DFT results

r2SCAN+rVV10 predicts that Cd4TeS3 (Pmn21) has a bulk modulus B of 57 GPa.

r2SCAN+U predicts that lanthanum orthoferrite (LaFeO3) has a bulk modulus B of 176 GPa. Experimentally, it has a bulk modulus of 172 GPa (high-pressure diffraction).

DFT-PBEsol predicts that Y2BiO2 (I4/mmm) has a bulk modulus B of 76 GPa.

r2SCAN+rVV10 gives La7Pb3O2 (Cmmm) a bulk modulus B of 65 GPa.

DFT-r2SCAN gives InVO4 (Cmcm) a bulk modulus B of 87 GPa. Experimentally, it has a bulk modulus of 69 GPa (powder, synchrotron X-ray diffraction in a diamond-anvil cell).

DFT-r2SCAN predicts that ordered Zr0.5Ti1.5Ge (I4mm) has a bulk modulus B of 130 GPa.

DFT-r2SCAN gives HgBeTe2 (I-42d) a bulk modulus B of 49 GPa.

DFT-r2SCAN predicts that Sr2Au5Zn5 (Pmmm) has a bulk modulus B of 85 GPa.

r2SCAN+rVV10 predicts that Sc3Co2In4 (P-6) has a bulk modulus B of 93 GPa.

r2SCAN+U+rVV10 gives MgV2O5 (Cmcm) a bulk modulus B of 114 GPa.

r2SCAN+U predicts that Ni6O7 (P-1) has a bulk modulus B of 176 GPa.

DFT-r2SCAN gives Sr4Nb5O15 (C2/m) a bulk modulus B of 196 GPa.

DFT-r2SCAN gives Sc4NiRh (I422) a bulk modulus B of 93 GPa.

DFT-r2SCAN predicts that Cu2CdSiTeS3 (Cm) has a bulk modulus B of 71 GPa.

DFT-r2SCAN gives BaMg2Ge2 (I4/mmm) a bulk modulus B of 48 GPa.

DFT-PBEsol gives LaGa2 (P6/mmm) a bulk modulus B of 75 GPa.